Simulation summary

| Compound | Space group | System | Method | Calculated direct band gap [eV] | experiment |
|---|---|---|---|---|---|
| Cu2ZnI4 | I-42m, no. 121 | uniaxial strain ε = +1% along [100] | r²SCAN+D3(BJ)-ATM | 2.167 | Cu2ZnI4 (I-42m): band gap = 3.1 eV (film, optical absorption) |